Simulation summary

Within isotropic Eliashberg theory in PBEsol, hexagonal HgPdRa [P-62m, no. 189] is found to have a superconducting critical temperature Tc from the isotropic Eliashberg equations of 0.2 K.
Within isotropic Eliashberg theory in PBEsol, tetragonal Au2Ca [I4/mmm, no. 139] is found to have a superconducting critical temperature Tc from the isotropic Eliashberg equations of 0.0 K.
Within isotropic Eliashberg theory in r2SCAN, hexagonal AlGaSi6Y4 [P-6m2, no. 187] is found to have a superconducting critical temperature Tc from the isotropic Eliashberg equations of 7.4 K.
Ti3Ta2Sb [P4/mmm] was studied in isotropic Eliashberg theory in PBEsol, where its superconducting critical temperature Tc from the isotropic Eliashberg equations equals 4.5 K.
rhombohedral PoSnTh2 [R-3m, no. 166] was studied in isotropic Eliashberg theory in PBEsol, where its superconducting critical temperature Tc from the isotropic Eliashberg equations equals 0.0 K.
tetragonal molybdenum monophosphide (MoP) [I41md, no. 109] was studied in isotropic Eliashberg theory in PBEsol, where its superconducting critical temperature Tc from the isotropic Eliashberg equations equals 2.6 K.
Within isotropic Eliashberg theory in PBEsol, cubic Ag2LuY [Fm-3m, no. 225] is found to have a superconducting critical temperature Tc from the isotropic Eliashberg equations of 0.0 K.
Within isotropic Eliashberg theory in r2SCAN, ErNb3C4 [R-3m] is found to have a superconducting critical temperature Tc from the isotropic Eliashberg equations of 21.1 K.
Within isotropic Eliashberg theory in PBEsol, trigonal AsI2La2 [P-3m1, no. 164] is found to have a superconducting critical temperature Tc from the isotropic Eliashberg equations of 0.0 K.
tetragonal GeLaPd [I41md, no. 109] was studied in isotropic Eliashberg theory in PBEsol, where its superconducting critical temperature Tc from the isotropic Eliashberg equations equals 3.0 K.
Zr4Ga3Ge [Pmm2] was studied in isotropic Eliashberg theory in PBEsol, where its superconducting critical temperature Tc from the isotropic Eliashberg equations equals 0.0 K.
TaHgPbBi [P4/nmm] was studied in isotropic Eliashberg theory in PBEsol, where its superconducting critical temperature Tc from the isotropic Eliashberg equations equals 3.5 K.
hexagonal LaMg2 [P63/mmc, no. 194] was studied in isotropic Eliashberg theory in PBEsol, where its superconducting critical temperature Tc from the isotropic Eliashberg equations equals 5.7 K. Experiment gives LaMg2 (C15, Fd-3m) a superconducting temperature of 1.05 K.
Within isotropic Eliashberg theory in PBEsol, orthorhombic LaPb2 [Cmmm, no. 65] is found to have a superconducting critical temperature Tc from the isotropic Eliashberg equations of 0.4 K.
tetragonal AuLaSb2 [P4/nmm, no. 129] was studied in isotropic Eliashberg theory in PBEsol, where its superconducting critical temperature Tc from the isotropic Eliashberg equations equals 0.8 K. In experiments on AuLaSb2 (P4/nmm), the superconducting temperature is 0.64 K (in the charge-density-wave state, by resistivity, specific heat and susceptibility).
A15 Nb3Sn [Pm-3n] was studied in isotropic Eliashberg theory in PBEsol, where its superconducting critical temperature Tc from the isotropic Eliashberg equations equals 20.6 K. In experiments on Nb3Sn (Pm-3n), the superconducting temperature is 18.1 K (beta-W type).
Within isotropic Eliashberg theory in PBEsol, tetragonal Ga4Li3 [P-4m2, no. 115] is found to have a superconducting critical temperature Tc from the isotropic Eliashberg equations of 0.0 K.
Within isotropic Eliashberg theory in PBEsol, hexagonal CuSiSr [P-6m2, no. 187] is found to have a superconducting critical temperature Tc from the isotropic Eliashberg equations of 0.2 K.
Within isotropic Eliashberg theory in PBEsol, cubic Hf3N4Zr [Pm-3m, no. 221] is found to have a superconducting critical temperature Tc from the isotropic Eliashberg equations of 6.8 K.
gamma-titanium monohydride [P42/mmc, no. 131] was studied in isotropic Eliashberg theory in r2SCAN, where its superconducting critical temperature Tc from the isotropic Eliashberg equations equals 0.0 K.
Within isotropic Eliashberg theory in PBEsol, LuGe3 [Cmcm] is found to have a superconducting critical temperature Tc from the isotropic Eliashberg equations of 1.2 K.
tetragonal CuGaPt2 [P4/mmm, no. 123] was studied in isotropic Eliashberg theory in PBEsol, where its superconducting critical temperature Tc from the isotropic Eliashberg equations equals 0.0 K.
orthorhombic CdNb2 [Fmmm, no. 69] was studied in isotropic Eliashberg theory in PBEsol, where its superconducting critical temperature Tc from the isotropic Eliashberg equations equals 3.8 K.
tetragonal Tc3Ti [P4/mmm, no. 123] was studied in isotropic Eliashberg theory in PBEsol, where its superconducting critical temperature Tc from the isotropic Eliashberg equations equals 7.7 K. Measurements on Ti0.25Tc0.75 (alloy, bcc, Im-3m) find a superconducting temperature of 5.1 K (polycrystal, as-cast, inductive).
Within isotropic Eliashberg theory in PBEsol, cubic HInZr3 [Pm-3m, no. 221] is found to have a superconducting critical temperature Tc from the isotropic Eliashberg equations of 2.8 K.
Within isotropic Eliashberg theory in PBEsol, hexagonal NTi2Zn [P63/mmc, no. 194] is found to have a superconducting critical temperature Tc from the isotropic Eliashberg equations of 0.4 K.
tetragonal AgBr2Cl4Cs2Pb [I4/mmm, no. 139] was studied in isotropic Eliashberg theory in r2SCAN, where its superconducting critical temperature Tc from the isotropic Eliashberg equations equals 0.2 K.
LaH [Fm-3m] was studied in isotropic Eliashberg theory in PBEsol, where its superconducting critical temperature Tc from the isotropic Eliashberg equations equals 0.0 K.
Within isotropic Eliashberg theory in PBEsol, NiAs-type CuSn [P63/mmc, no. 194] is found to have a superconducting critical temperature Tc from the isotropic Eliashberg equations of 0.0 K. Experiment gives CuSn (amorphous, metallic glass) a superconducting temperature of 3 K.
Within isotropic Eliashberg theory in PBEsol, AlHf3N2 [P63/mmc] is found to have a superconducting critical temperature Tc from the isotropic Eliashberg equations of 0.4 K.
Within isotropic Eliashberg theory in PBEsol, hexagonal CoNbP2 [P63/mmc, no. 194] is found to have a superconducting critical temperature Tc from the isotropic Eliashberg equations of 0.0 K.
Within isotropic Eliashberg theory in PBEsol, La2RhIn8 [P4/mmm] is found to have a superconducting critical temperature Tc from the isotropic Eliashberg equations of 0.0 K.